Computed values

According to r2SCAN meta-GGA, Ag3HgRu4O12 [C2/m] has a shear modulus of 24 GPa and a Young's modulus of 66 GPa.
According to r2SCAN meta-GGA, trigonal AlCuLi [P3m1, No. 156] has a shear modulus of 62.3 GPa and a Young's modulus of 150 GPa.
At the r2SCAN meta-GGA level, trigonal CrAlZnS4 [P3m1, No. 156] shows a shear modulus of 30 GPa and a Young's modulus of 77 GPa.
At the r2SCAN+rVV10 level, Cu2CdSnPo4 [I-42m] shows a shear modulus of 15 GPa and a Young's modulus of 41 GPa.
According to r2SCAN meta-GGA, tetragonal VAg2KS4 [I-42m, No. 121] has a shear modulus of 11 GPa and a Young's modulus of 30 GPa.
At the DFT (PBEsol) level, tetragonal Ti5Ge3 [I4/mcm, No. 140] shows a shear modulus of 75 GPa and a Young's modulus of 191 GPa.
Measurements on HfV2O7 (Pa-3) find a Young's modulus of 73 GPa (film, nanoindentation). At the r2SCAN+U level, cubic hafnium vanadate [Pa-3, No. 205] shows a shear modulus of 34 GPa and a Young's modulus of 89 GPa.
According to r2SCAN+U, tetragonal Fe5Ca6Ge5O24 [I41/a, No. 88] has a shear modulus of 73 GPa and a Young's modulus of 185 GPa.